Simulation summary

NiSi (Pmmn), +1.12% shear strain between [001] and [010]
functional: SCAN
density of states within about 0.2 eV of the Fermi level: 0.254 states/eV per atom
mean Fermi velocity: 6.108 10⁵ m/s
energy relative to the unstrained cell: 0.556 meV/atom
shear stress: 1.407 GPa

L11 PtCu (R-3m), ε_biax = +4.5% in the (11-20) plane
functional: DFT-r2SCAN
lattice constant c: 13.36 Å
density: 14.86 g/cm³
mean distance to the nearest neighbour: 2.640 Å
shortest distance from Cu to its first shell of neighbours: 2.640 Å
longest distance from Cu to its first shell of neighbours: 2.790 Å
strain normal to the (11-20) plane: -2.813 %
expt.: unstrained PtCu (L1_1 (rhombohedral, ordered), R-3m): a = 2.7, c = 12.9 Å; unstrained PtCu (rhombohedral mineral, R-3m): density = 15.63 g/cm³ (calculated from X-ray cell)

TiCd2 (P6/mmm)
functional: MS2
volume: 19.2 Å³/atom

W2Mo2S7Se (P3m1), ε_biax = -0.75% in the (0001) plane
functional: rVV10
computed smallest direct gap: 1.253 eV

Al4NP2As (Cm)
functional: DFT-r2SCAN
remark: doubtful
mean electron effective mass: 0.20 m_e

YInO3 (P6_3cm)
functional: MACE-MPA-0 (machine-learned potential)
volume: 14.5 Å³/atom
expt.: volume = 13.86 Å³/atom (diffraction)

Ta3W2Mo (P4/mmm)
functional: SevenNet-l3i5 (machine-learned potential)
shear modulus (Hill average): 57.82 GPa
Young's modulus (Hill average): 161.1 GPa
elastic constant C11: 318.2 GPa
elastic constant C12: 218.5 GPa
elastic constant C13: 218.6 GPa
elastic constant C33: 317.6 GPa

Hf3Rh6Zn2Ga (Immm)
functional: MACE-MPA-0 (machine-learned potential)
volume: 15.4 Å³/atom

Al3N2As (P6_3mc)
functional: DFT-HSE06
remark: doubtful: it includes the strain energy of another functional's geometry
formation energy: -0.83 eV/atom

Li2LaBiSe4 (P2/m)
functional: rSCAN
computed band gap: 1.71 eV

Zr2N2O (I4/mmm)
functional: M06-HF
computed band gap: 8.15 eV

EuGe2-type BaSi2, -0.8% axial strain in the [11-20] direction
functional: DFT-HSE06
computed band gap: 0.00 eV
expt.: unstrained BaSi2 (phase not stated): band gap = 1.3 eV (indirect, approximate)